Simulation summary

Within r²SCAN-L, Pt2Cu3Ga2 (R3m) (+3% uniaxial strain along [0001], other dimensions held) is found to have a DOS within ~0.2 eV of E_F of 0.413 states/eV per atom. CCl3F3Si (C2/m, monoclinic) (pressure: 1 GPa) was studied in DFT-LDA, where its harmonic mean of the directional hole effective masses equals 1.937 m0. FeCo4Ni8 (C2/m, monoclinic) was studied in HSE12, where its magnetization M equals 1.32 μ_B/atom. Within PET-OMAD-S (machine-learned potential), chalcopyrite AgGaSe2 (I-42d) (at 2 GPa) is found to have an atomic volume of 23.5 Å^3/atom. When AgGaSe2 (I-42d) at ambient pressure is measured, the volume is 24.42 Å³/atom (diffraction). MgPdAu6 (I4/mmm) (-0.8% biaxial strain in the (001) plane) was studied in DFT (PBEsol), where its DOS within ~0.2 eV of E_F equals 0.299 states/eV per atom and its mean in-plane stress σ_∥ (positive = tensile) equals -0.981 GPa. In8B2AsPSb8 (C222, orthorhombic) was studied in HSE06 hybrid DFT, where its computed energy band gap equals 0.00 eV. NiAgCu2 (P2/m, monoclinic) was studied in DFT (PBEsol), where its DOS within ~0.2 eV of E_F equals 0.513 states/eV per atom, its Fermi-surface average of v_F equals 5.076 10⁵ m/s, its Hill shear modulus equals 54.85 GPa, its Hill-averaged Young's modulus equals 148.0 GPa, its Hill-averaged Poisson ratio equals 0.349 and its isotropic aggregate V_P equals 4.916 km/s. AgCNO (Pnnm, orthorhombic) was studied in DFT (PBEsol) (remark: doubtful), where its harmonic mean of the directional hole effective masses equals 1.448 m0.